* MoGeSi (space group P4/nmm), (100) surface, 5.1 Å film: LDA (remark: doubtful: it includes the strain energy of another functional's geometry) γ_surf 2.33 J m-2
* MgY2Au (space group P4/mmm), (110) surface, 12.9 Å film: mBEEF workfunction 3.67 eV
* GeSi3C3Sn (space group P3m1), neutral interstitial hydrogen, 48-atom cell, μi = μi(pure element): PET-OMat-S (machine-learned potential) (remark: doubtful: the cells may differ in a second way, such as a distortion that only some of them made, so their differences needn't come from the stated change) defect formation enthalpy ΔHf -0.78 eV
* TiSbSe4 (space group C2/m), isolated sheet, 2L: r²SCAN+rVV10 workfunction 5.73 eV
* (010) Sn5Ag surface (space group Cmmm), 22.0-Å-thick slab: WC calculated band gap 0.00 eV
* ordered Ga0.8Al0.2Sb (space group F222), selenium dopant on an antimony site (site 3 of 3), sublattice concentration 1/15: PET-OMAD-S (machine-learned potential) energy of substitution -0.45 eV
* TlSbSe2 (space group P1), sulfur dopant on a selenium site (site 2 of 4), sublattice concentration 1/24: MACE-MPA-0 (machine-learned potential) energy of substitution 0.10 eV
* Al2GaAu3 (space group P2_1/m): GGA-PBEsol N(E) within ~0.4 eV of EF 0.268 states/eV per atom
* alpha-GaAgO2 (space group R-3m), chromium dopant on a gallium site, sublattice concentration 1/7: PBEsol+U calculated maximum bandgap in the neighbourhood of the Fermi energy 0.718 eV, calculated E_gap (HOMO-LUMO) 0.718 eV; vs measured: undoped GaAgO2 (3-layer polytype, R-3m): band gap = 2.5 eV (powder, diffuse reflectance)
* AgPd2S3 (space group P-3m1), chlorine dopant on a sulfur site, sublattice concentration 1/18: r²SCAN cell parameter a 7.038 Å, c 5.171 Å, average bond length at the dopant site (4 nearest neighbors) 2.568 Å, relative change in mean atomic volume 0.470 %
* (110) CoRuSc2 surface (space group Fm-3m), 11.0-Å-thick slab: r²SCAN mean distance to the closest neighbouring atom 2.662 Å, height difference between the highest and lowest nuclei in the film 8.881 Å, shortest nearest-neighbor distance 2.582 Å
* MgSrBa2O (space group P4/mmm), calcium dopant on a barium site, sublattice concentration 1/12: PET-OMAD-S (machine-learned potential) energy of substitution -0.12 eV
* AlB2-type TiB2 (space group P6/mmm), germanium dopant on a titanium site, sublattice concentration 1/8: r²SCAN energy of substitution 7.62 eV
* (11-20) SnZnBa surface (space group P6_3/mmc), 4.6-Å-thick slab: r²SCAN+SOC calculated minimum direct band gap 0.689 eV
* Rh3La2Ge (space group R-3m), neutral rhodium vacancy, 24-atom cell, μi = μi(pure element): SevenNet-l3i5 (machine-learned potential) defect formation enthalpy ΔHf 1.61 eV
* (110) InPtMg surface (space group F-43m), 11.1-Å-thick slab: mBEEF workfunction 4.18 eV